Simulation summary

* MnRhCoAl (P-42m, No. 111): GGA-PBEsol ΔE_f -0.43 eV per atom
* Rh2CoBi (I4/mmm, No. 139): vdW-DF2 (remark: doubtful: it includes the strain energy of another functional's geometry) ΔE_f 0.36 eV per atom
* CsMg4PAs2 (P4/mmm): HSE theoretical minimum direct band gap 2.015 eV, hole effective mass m_h* harmonically averaged over directions 0.945 m_e
* Ga5AsSe4 (Immm, No. 71): MACE-MPA-0 (machine-learned potential) V/N 20.9 Å³ per atom
* BaRhBiO6 (P-31m, No. 162): BEEF-vdW (remark: doubtful: it includes the strain energy of another functional's geometry) ΔE_f -1.32 eV per atom
* CoPt2Ni5 (Cmmm, No. 65): PET-OMat-S (machine-learned potential) G_H 87.61 GPa, polycrystalline Young's modulus (Hill) 228.3 GPa, Poisson's ratio (Hill) 0.303, longitudinal wave velocity of the polycrystalline aggregate 4.934 km s⁻¹, polycrystalline transverse sound velocity 2.624 km s⁻¹, θ_D from the mean sound velocity 380.1 K
* CrAg3Te4 (P-43m, No. 215), constrained to the CrAg3Se4 lattice: PBEsol+DMFT theoretical energy band gap 0.00 eV
* NbMn2Ga (Fm-3m), spins alternating (110) planes: AM05 (remark: doubtful: it includes the strain energy of another functional's geometry) energy relative to the FM-initialized state 39.21 meV per Mn atom
* Sr3Sb2P (P-62m, No. 189), [1-100], [11-20] shear strain component = +2.4%: r²SCAN theoretical energy band gap 0.19 eV
* AuIn2 (Pnma), -1% biaxial strain in the (001) plane: PET-MAD-S 1.6 (machine-learned potential) V/N 22.3 Å³ per atom [expt.: unstrained AuIn2 (Fm-3m): volume = 22.91 Å³/atom (diffraction)]
* Cd2GeTe4 (I-42m, No. 121): vdW-DF-cx effective mass of electrons 0.15 m_e
* Rh5Ge (C2/m), -3% biaxial strain in the (001) plane: r²SCAN V/N 13.3 Å³ per atom